Computed values

With HSE06, we obtain for the (100) surface of MnPdNiGa [I-4m2] (7.6 Å film) a magnetic moment of 1.25 μB/atom.
With r2SCAN, we obtain for a gold atom occupying a zinc lattice site (Au_Zn) (site 2 of 2) in Ta2Zn3O8 [No. 15] (1 in 6) a net spin moment of the cell of 1 μB and a largest spin moment on one atom of 0.446 μB.
Calculations on MnSc3N [No. 167] with r2SCAN yield a magnetic moment of 0.90 μB/atom.
Calculations on VCsI3 [No. 194] with SOGGA11-X (remark: not the ground state) yield a calculated widest gap near the Fermi level of 5.863 eV, a calculated gap between filled and empty levels of 5.863 eV and a largest spin moment on one atom of 2.697 μB. Measurements on VCsI3 (P63/mmc) find an ordered moment of 1.64 μB (for V, extrapolated to 0 K, by neutron scattering).
Calculations on NiMnCaP2 [No. 119] with PBEsol yield a density of states within about 0.2 eV of the Fermi level of 0.612 states/eV per atom, a shear modulus (Hill average) of 77.29 GPa, a Young's modulus (Hill average) of 183.9 GPa, an elastic constant C11 of 261.5 GPa, an elastic constant C12 of 80.38 GPa and an elastic constant C13 of 65.42 GPa.
With HSE06, we obtain for Mo5Ta3 [No. 229] a volume of 16.2 Å³/atom.
Calculations on a neutral native magnesium interstitial (Mg_i) in Al4Mg8Ca [No. 12] (26-atom cell, from the pure elements) with revTPSS (remark: doubtful: it includes the strain energy of another functional's geometry) yield a formation energy of 1.89 eV.
With PBEsol, we obtain for a silver atom occupying a nickel lattice site (Ag_Ni) in hexagonal InNi3 (16.7% Ag) a largest spin moment on one atom of 0.000 μB.
Calculations on NiRh3La2As4 [No. 115] with PBEsol+DMFT yield a largest lasting moment of a d shell in the paramagnet of 0.147 μB and a largest instantaneous moment of a d shell of 1.187 μB.
Calculations on AlTl2NaF6 [No. 225] with HSEsol+SOC (remark: doubtful) yield a hole mass (harmonic mean over directions) of 1.129 m_e.
With PBEsol, we obtain for a neutral aluminum monovacancy (V_Al) (site 1 of 7) in ordered In0.125Al0.875P0.25As0.75 [No. 160] (48-atom cell, from the pure elements) a formation energy of 4.00 eV.
With LDA, we obtain for a neutral Zr vacancy in Mg3Zr [P4/mmm] (48-atom cell) a density of states within about 0.4 eV of the Fermi level of 0.671 states/eV per atom.
Calculations on a neutral Ca-on-Ta antisite (site 2 of 2) in Ca3TaO6 [R-3] (40-atom cell, from the pure elements) with MACE-MPA-0 (machine-learned potential) yield a formation energy of 9.19 eV.
Calculations on a thin (110)-oriented layer of In2Y3La (about 9 Å thick ({10-10} on the underlying hexagonal axes), with Ga for the outermost In) with PBEsol yield a mean distance to the nearest neighbour of 2.973 Å, a height between the outermost atoms of 7.422 Å and a distance from a replaced site to the nearest atom of the rest of the film of 2.844 Å.
Calculations on a neutral potassium monovacancy (V_K) (10-fold site) in AuK5O2Te [No. 123] (36-atom cell, from the pure elements) with PBEsol yield a formation energy of 2.16 eV.
Calculations on an arsenic atom occupying a silicon lattice site (As_Si) (6-fold site) in Cu4Yb3Si4 [No. 12] (1 in 12) with N12 yield a density of states within about 0.4 eV of the Fermi level of 0.464 states/eV per atom.
Calculations on a zinc atom occupying an indium lattice site (Zn_In) in InPd6Sb [No. 187] (1 in 6) with HSE06 yield a substitution energy of 0.54 eV.
Calculations on the SnAuSb2(110) surface [No. 122] (9.0 Å film) with r2SCAN yield an electron affinity of 4.58 eV.
With r2SCAN, we obtain for Se substituting for As (site 7 of 7) in InGa5AlAs7 [Cm] (1 in 21) a lattice constant a of 13.48 Å, a lattice constant b of 4.068 Å, a lattice constant c of 12.20 Å, a mean distance from the doped site to its 4 nearest neighbours of 2.578 Å and a change in volume per atom of 1.106 %.
Calculations on Ag substituting for Ni (next to 4 Mn, 4 Ni and 4 Pt) in Mn3Co2Pt3Ni4 [P4mm] (25% Ag) with PBEsol yield a density of states within about 0.4 eV of the Fermi level of 1.069 states/eV per atom, a spin polarisation near the Fermi level of 9.14 %, a net spin moment of the cell of 14.2 μB and a largest spin moment on one atom of 3.693 μB.
Calculations on In7Pd2Ca [No. 139] with PBEsol yield a bulk modulus of 67 GPa.
With HSE06, we obtain for a boron atom occupying a germanium lattice site (B_Ge) in rutile GeO2 (12.5% B) (remark: doubtful: the cell isn't fully relaxed) a calculated widest gap near the Fermi level of 2.935 eV, a calculated gap between filled and empty levels of 0.111 eV, a net spin moment of the cell of 1 μB and a largest spin moment on one atom of 0.345 μB. In the lab, undoped GeO2 (rutile, P42/mnm) shows a band gap of 4.68 eV.
With HSE06, we obtain for Al substituting for Si (site 2 of 3) in SnGe12Si3 [P3m1] (1 in 9) a substitution energy of 0.30 eV.
Calculations on TaSi2C3 [Cmc21] with optB86b-vdW (remark: doubtful: it includes the strain energy of another functional's geometry) yield a formation energy of 0.00 eV/atom.
With HSE06, we obtain for a (110) film of Sr2AuBi (about 8 Å thick, with Sb for the outermost Bi) an electron affinity of 2.88 eV.
Calculations on the ordered CaIrGa0.5Al0.5(001) surface [No. 15] (8.3 Å film) with r2SCAN yield a surface energy of 1.22 J/m2.
With r2SCAN+SOC, we obtain for a neutral Ta-on-Nb antisite in Ta4NbMo3 [Pmmm] (32-atom cell) a density of states within about 0.4 eV of the Fermi level of 0.900 states/eV per atom.
Calculations on Ti3Hf4C3N4 [No. 160] with PBEsol yield a bulk modulus of 267 GPa.
With OFR2, we obtain for a tantalum atom occupying a niobium lattice site (Ta_Nb) in NbZrHf2N4 [No. 25] (1 in 4) a density of states within about 0.4 eV of the Fermi level of 0.329 states/eV per atom.
Calculations on a calcium atom occupying a barium lattice site (Ca_Ba) in NbLaBa2O6 [No. 12] (1 in 6) with HSE06 yield a substitution energy of 0.41 eV.
Calculations on the AuMoV2(110) surface [No. 123] (4.4 Å film) with vdW-DF3-opt1 yield a work function of 4.76 eV.
With PET-OMat-S (machine-learned potential), we obtain for P substituting for Se (site 3 of 5) in Cd3Hg2Se5 [Cm] (1 in 15) a substitution energy of 1.53 eV.